Calculations on RbTl3(IO3)6 in P-1, No. 2 with HSE yield a calculated VBM–CBM gap of 3.19 eV.
Calculations on Ag3SbSe4 in I-42m, No. 121 with r2SCAN+rVV10 yield a density of 5.82 g/cm^3, an energy relative to the most stable decomposition products of 52 meV/atom and an atomization energy per atom of 3.01 eV/atom.
Calculations on TiV3N4 in Pm-3m, No. 221 (NM calculation) with r²SCAN yield a volume per atom of 8.8 A^3/atom.
Calculations on Ba2AgO3 in Immm, No. 71 with HSE yield a calculated VBM–CBM gap of 1.25 eV.
Calculations on 2H-barium manganite in P63/mmc, No. 194 with HSE yield a calculated Eg^dir of 3.97 eV, a density of 5.86 g/cm^3 and an energy relative to the most stable decomposition products of -24 meV/atom. When BaMnO3 (β, hexagonal, P63/mmc) is measured, the density is 6.07 g/cm³ (pycnometry).
With r²SCAN, we obtain for a neutral N vacancy defect (v_N) in Ti3TaN4 in Pm-3m, No. 221 a net moment change per monovacancy (ΔM_vac) of 0.00 μB.
Calculations on ScAl3N4 in Amm2, No. 38 with HSE yield a net spin moment of 0.00 μB per atom.
With r2SCAN+rVV10, we obtain for zinc-blende GaSb in F-43m a formation energy from the elements of -0.21 eV/atom. As measured, it has a formation enthalpy of -0.217 eV per atom.
With r2SCAN+rVV10, we obtain for Zn2Ge2SbP3 in C2, No. 5 a density of 4.72 g/cm^3, an energy relative to the most stable decomposition products of 43 meV/atom and an atomization energy per atom of 3.29 eV/atom.
With r²SCAN, we obtain for Sc3Pd4 in R-3 a density of 7.63 g/cm^3, an energy relative to the most stable decomposition products of -4 meV/atom, an atomization energy per atom of 4.98 eV/atom and a N(EF) of 0.49 per eV per atom.
With the study of a defect (r2SCAN+rVV10, against HSE06's band edges), we obtain for the Ga interstitial (Ga_i) in Ca2Bi10O17 in P1, No. 1 a formation energy of the defect with the Fermi level at mid-gap, under growth conditions that favour it of 0.99 eV and an energy to form the interstitial from its elemental reservoir at a mid-gap Fermi level of -1.12 eV.
Calculations on a neutral O vacancy defect (v_O) in double perovskite La2NiRuO6 (O-rich) with r²SCAN yield a ΔEf of 4.31 eV.
Calculations on TiTaC2 in R-3m, No. 166 with r2SCAN+rVV10 yield a shear modulus G of 227 GPa and a Young's modulus of 544 GPa.
With a hydrogen-like model (on r2SCAN's band mass), we obtain for Sb at the Cd position (Sb_Cd) in Mg5CdS6 in C2/m, No. 12 (remark: a hydrogen-like estimate) a donor level below the CBM (HSE06) of 0.02 eV.
Calculations on the (11-23) facet of PtBrCl in R-3m, No. 166 with r2SCAN+rVV10 yield a surface energy of 0.16 J/m^2.
Calculations on Ta4GaSi in P4/mcc, No. 124 with r²SCAN yield a bulk modulus B of 214 GPa.
With r²SCAN, we obtain for Tl2Cu2SnS4 in Ibam a lowest antisite pair formation energy of 1.00 eV.
Calculations on the (111) facet of cerium tetraboride (CeB4) in P4/mbm, No. 127 with r2SCAN+rVV10 yield a surface energy of 2.41 J/m^2.
With r²SCAN, we obtain for V5SiC2 in Cmcm, No. 63 a density of 5.69 g/cm^3, an energy relative to the most stable decomposition products of 29 meV/atom, an atomization energy per atom of 6.00 eV/atom and a N(EF) of 0.45 per eV per atom.
Calculations on sodium molybdate (Na2MoO4) in Fd-3m, No. 227 with r²SCAN yield a density of 3.67 g/cm^3, an energy relative to the most stable decomposition products of -103 meV/atom and an atomization energy per atom of 4.97 eV/atom. Experiment gives it a density of 3.6 g/cm³ (cubic, H1_1 type).
With r2SCAN+D4, we obtain for příbramite (copper antimony diselenide) in Pnma, No. 62 a density of 6.05 g/cm^3 and an energy relative to the most stable decomposition products of -9 meV/atom.
Calculations on Lu2IrAg in Fm-3m with r2SCAN+rVV10 yield a shear modulus G of 41 GPa and a Young's modulus of 112 GPa.
Calculations on the (11-21) facet of NiPdSi in P-62m, No. 189 with r²SCAN yield a non-dissociative CO2 adsorption energy with the r2SCAN functional of -0.25 eV.
With r²SCAN, we obtain for the (001) surface of Cu2MgO4 in I41/amd an adsorption energy E_ads of H2O on a surface metal or metalloid cation of -0.52 eV, an adsorption energy E_ads of NH3 on a surface metal or metalloid cation of -0.61 eV and a H2O adsorption energy minus NH3 adsorption energy on a metal/metalloid cation of 0.09 eV.